DFT results

formula, symmetry, system, measured, functional, remark, result
yttrium scandium indium nitride (YScInN3), "Pm, #6", -, -, GGA-PBE, -, energy of formation -1.06 eV/atom
lanthanum scandium aluminum oxide (La2ScAlO6), "P4/mmm, #123", -, -, HSE03, -, calculated smallest direct gap 4.121 eV
MoSSe, -, "2D sheet, +3% in-plane biaxial strain", -, r²SCAN, doubtful, ionization energy 5.29 eV
barium manganese antimonide (BaMn2Sb2), "I4/mmm, #139", -, "ordered moment = 3.83 μB (tetragonal ThCr2Si2-type, single crystal, for Mn, 6 K, single-crystal neutron diffraction)", GGA-PBEsol, -, largest spin moment on one atom 3.511 μB
CuGeO2, "Cmc21, #36", "-3% equibiaxial strain in (001), other strain components zero", -, PBE+D3, -, density of states within about 0.2 eV of the Fermi level 0.311 states/eV per atom
Hf3Ge3N8, "C2, #5", -, -, AM05, -, hole mass (harmonic mean over directions) 0.873 m_e
RuPt2Ni, P4/mmm, -, -, GGA-PBEsol, doubtful, mean Fermi velocity 2.725 10⁵ m/s
InGa3N3As, P3m1, -1.2% uniaxial strain along [0001], -, GGA-PBEsol, -, mean transverse strain 0.352 %